DFT results

When cubic ZnTiF6 (zinc fluorotitanate) (space group No. 225) is calculated with r2SCAN+D3(BJ), the formation energy is -3.26 eV per atom.
When cubic Ca4 O1 Te3 (space group No. 221) is calculated with MS1 (remark: doubtful: the cell and its end members may not have kept one structure), the energy of mixing from CaO and CaTe in the Fm-3m structure is 420.9 meV/atom.
We ran PBEsol on monoclinic S1 Sc4 Se3 Te2 (space group No. 5) (-1% (010) biaxial strain) and found that its lowest optical phonon at the zone centre (negative if imaginary) is 23.83 cm⁻¹.
We ran PET-MAD-S 1.6 (machine-learned potential) on monoclinic Nb1 Se4 Y1 (space group No. 15) (+1% (010) biaxial strain) and found that its energy relative to the unstrained cell is 1.836 meV/atom and its mean in-plane stress, positive in tension is 1.189 GPa.
We ran optB86b-vdW on rhombohedral Al1 As4 Ga4 N1 (space group No. 160) and found that its computed band gap is 0.00 eV.
When HgZn3Se2Te2 (space group P3m1) (-1.5% uniaxial strain along [11-20]) is calculated with TPSSh, the computed band gap is 0.35 eV.
We ran PBEsol on Fe2AsPTe2 (space group P-1) (remark: doubtful) and found that its hole mass (harmonic mean over directions) is 1.696 m_e.
We ran r²SCAN on monoclinic Fe1 Ir1 Nb1 Ni1 (space group No. 10) and found that its density of states within about 0.4 eV of the Fermi level is 0.475 states/eV per atom, its spin polarisation near the Fermi level is -41.65 %, its highest zone-centre vibration of the computed cell is 257.1 cm⁻¹ and its largest spin moment on one atom is 2.459 μB.
When tetragonal Ru1 W4 (space group No. 139) is calculated with MACE-MPA-0 (machine-learned potential), the bulk modulus is 297 GPa.
We ran r²SCAN on ScAgCuCd (space group F-43m) and found that its density is 7.796 g/cm³, its mean distance to the nearest neighbour is 2.833 Å, its lattice constant a is 6.543 Å and its mean distance from the Cd site to its 8 nearest neighbours is 2.833 Å.
We ran PBEsol on Y2ScInN4 (space group P4/mmm) (+3% biaxial strain in the (001) plane) (remark: without LO-TO splitting) and found that its highest zone-center phonon is 510 cm⁻¹.
We ran HSE06 on B7P3As2Sb2 (space group R3m) and found that its computed band gap is 0.83 eV.
We ran BLYP on V2PdN (space group R3m) and found that its volume is 12.3 Å³ per atom.
We ran PBEsol on tetragonal Ag2 Ni1 Si1 (space group No. 119) and found that its density is 8.920 g/cm³, its mean distance to the nearest neighbour is 2.690 Å, its lattice constant a is 3.897 Å, its lattice constant c is 7.415 Å and its mean distance from the Ag site to its 12 nearest neighbours is 2.712 Å.
When B2 NiAl (space group Pm-3m) (-1% uniaxial strain along [110]) is calculated with WC, the computed band gap is 0.00 eV. Measurements on unstrained NiAl (CsCl structure, Pm-3m) find a band gap of 0 eV (metallic, no gap).
When CdTe (cadmium(II) telluride) is calculated with PBEsol, the volume is 34.2 Å³ per atom. In experiments on CdTe (F-43m), the volume is 34.01 Å³/atom (diffraction).
When hexagonal LiO (space group P63/mmc) (-0.8% biaxial strain in the (10-10) plane) is calculated with PET-MAD-S 1.6 (machine-learned potential), the energy relative to the unstrained cell is 0.619 meV/atom and the mean in-plane stress, positive in tension is -1.614 GPa.
We ran r²SCAN on tetragonal NaNbO3 (sodium metaniobate) (space group No. 99) (remark: without LO-TO splitting) and found that its highest zone-center phonon is 675 cm⁻¹.
When trigonal Cs1 In1 Te1 (space group No. 156) is calculated with PBEsol, the bulk modulus is 16 GPa.
We ran MGGAC on rhombohedral Mg1 O2 Zn1 (space group No. 160) (P = 10 GPa) and found that its computed smallest direct gap is 2.514 eV. Experimentally, Mg1 O2 Zn1 (alloy, P63mc) has a band gap of 4.5 eV (film).
We ran PET-MAD-S 1.6+D3(BJ) (machine-learned potential) on hexagonal Cu1 La3 Se7 Sn1 (space group No. 173) (-4.5% [11-20] uniaxial strain, lateral dimensions fixed) (remark: doubtful; without LO-TO splitting) and found that its highest zone-center phonon is 262 cm⁻¹.
When tetragonal Al1 Ga2 In2 Sb5 (space group No. 119) is calculated with r²SCAN, the electron effective mass is 0.03 electron masses.
We ran r²SCAN on tetragonal Fe4 Hf1 Si3 (space group No. 123) (-1% (001) biaxial strain) (remark: without LO-TO splitting) and found that its highest zone-center phonon is 454 cm⁻¹.
When tetragonal Rh1 Sn1 Sr1 (space group No. 129) is calculated with HSE06, the volume is 25.8 Å³ per atom.